Simulation summary

| formula | space group | expt. | method | heat of formation [eV/atom] |
|---|---|---|---|---|
| LaMnO3 | Fdd2 | LaMnO3 (Pnma): formation enthalpy -1425 kJ/mol, or -2.954 eV/atom (298.15 K, experimental standard enthalpy) | PBE | -2.44 |
| strontium molybdate | I222, no. 23 | SrMoO4 (I41/a): formation enthalpy -370 kcal/mol, or -2.67 eV/atom (298 K) | r2SCAN | -2.74 |
| Ba2TaMoO6 | P4_2/mmc, no. 131 | - | r2SCAN | -2.96 |
| CdMnRhO4 | Imma, no. 74 | - | r2SCAN | -1.44 |
| potassium superoxide | C2/c, no. 15 | KO2 (I4/mmm): formation enthalpy -284.9 kJ/mol (298.15 K, National Bureau of Standards evaluation of measured thermochemical data) | r2SCAN | -0.89 |
| Pt4SbTe3Cl | R-3m | - | r2SCAN | -0.44 |
| Sm7Ag33In8 | R3m | - | r2SCAN | -0.21 |
| AgLaO2 | P63/mmc | - | r2SCAN | -2.37 |
| Cs4SrSn3Se9 | R3, no. 146 | - | r2SCAN | -1.15 |
| Na5Hg2 | C2/c | Na5Hg2 (phase not stated): formation enthalpy -93.8 kJ/mol | PBE | -0.17 |
| Ca3CrN3H | P6_3/m, no. 176 | - | PBE | -0.91 |
| NaLuSe2 | P-3m1, no. 164 | - | r2SCAN+rVV10 | -1.90 |
| Sr2ZnMoO6 | P2_1/c, no. 14 | - | r2SCAN+U | -2.57 |
| barium iron tantalate | Fm-3m, no. 225 | - | r2SCAN+U | -3.00 |
| Sc2BPS6 | P-3, no. 147 | - | r2SCAN+rVV10 | -1.30 |
| Bi2Ge7Te10 | R3m | - | r2SCAN+rVV10 | -0.08 |